## Ta₃Nb₂ReRu₄ (space group R3̄m)
DFT (PBE) results
volume per atom: 16.1 Å³ per atom

## LiTiNS (space group Pmmn)
r2SCAN+rVV10 results
volume per atom: 13.6 Å³ per atom

## Pb₂Hg₄CdF₁₀ (space group P4/mmm)
DFT (r2SCAN) results
volume per atom: 16.8 Å³ per atom

## Be₂NbN₃ (space group Cc)
DFT (r2SCAN) results
volume per atom: 9.6 Å³ per atom

## TaMo₂C₂ (space group R3̄m)
DFT (r2SCAN) results
volume per atom: 11.9 Å³ per atom

## Rb₂VMoF₆ (space group Fm3̄m)
DFT (PBE) results
volume per atom: 15.8 Å³ per atom

## Lu₆Ni₂Ga (space group Immm)
DFT (r2SCAN) results
volume per atom: 22.4 Å³ per atom

## silver hollandite (AgMn₄O₈)
DFT (r2SCAN) results
volume per atom: 10.3 Å³ per atom

## PrCoAl₄ (space group Pmma)
DFT (PBE) results
volume per atom: 18.0 Å³ per atom

## SmMgTl (space group P-62m)
DFT (PBE) results
volume per atom: 26.8 Å³ per atom
observed: volume = 25.92 Å³/atom (diffraction)

## LiMn₃Fe₃P₄ (space group P6̄m2)
DFT (r2SCAN) results
volume per atom: 11.9 Å³ per atom

## TlHgF₃ (space group Pnma)
r2SCAN+rVV10 results
volume per atom: 16.6 Å³ per atom

## Ti₂CoH₆ (space group Fm3̄m)
DFT (r2SCAN) results
volume per atom: 6.6 Å³ per atom

## Ca₂Pt₃O₈ (space group R3̄m)
DFT (PBE) results
volume per atom: 14.3 Å³ per atom
observed: volume = 13.13 Å³/atom (diffraction)

## KYbCl₃ (space group Pnma)
DFT (PBE) results
volume per atom: 29.8 Å³ per atom

## Rb₃NaRu₂O₈ (space group P3̄m1)
DFT (r2SCAN) results
volume per atom: 17.9 Å³ per atom

## P₃H₅F₁₀ (space group P1)
r2SCAN+D4 results
volume per atom: 12.5 Å³ per atom

## MgSiTe3 (space group C2/m)
vdW-DF3-opt2 results
volume per atom: 33.5 Å³ per atom

## cesium tetrafluoroaurate (space group Pm3̄m)
DFT (r2SCAN) results
volume per atom: 31.4 Å³ per atom

## AgRuF4 (space group P21/c)
DFT (r2SCAN) results
volume per atom: 13.9 Å³ per atom

## FeSbAs (space group Pmn2₁)
DFT (r2SCAN) results
volume per atom: 18.4 Å³ per atom

## TaBe₄C₃ (space group P6₃/mmc)
DFT (r2SCAN) results
volume per atom: 7.9 Å³ per atom

## Ba₂MnNbO₆ (space group C2/c)
r2SCAN+U results
volume per atom: 13.4 Å³ per atom

## 2H-zinc sulphide
DFT (r2SCAN) results
volume per atom: 19.6 Å³ per atom
observed: volume = 19.81 Å³/atom (diffraction)

## H₃PO₂Cl (space group P1)
r2SCAN+D4 results
volume per atom: 14.1 Å³ per atom

## Cs₂InAlH₆ (space group Cmcm)
DFT (r2SCAN) results
volume per atom: 23.1 Å³ per atom

## YMnIn (space group Amm2)
DFT (r2SCAN) results
volume per atom: 23.7 Å³ per atom

## CsLiAu₂S₂ (space group Cmme)
r2SCAN+rVV10 results
volume per atom: 24.3 Å³ per atom

## Ag₂GeS₃ (space group Cmc2₁)
HSEsol results
volume per atom: 21.7 Å³ per atom
observed: volume = 22.06 Å³/atom (diffraction)

## cesium chlorochromate (space group R3m), no spin
r2SCAN+U results
volume per atom: 27.5 Å³ per atom

## BeTi2O3 (space group Amm2), no spin
r2SCAN+U results
volume per atom: 9.4 Å³ per atom

## PbMg(CO₃)₂ (space group R32)
r2SCANh results
volume per atom: 11.6 Å³ per atom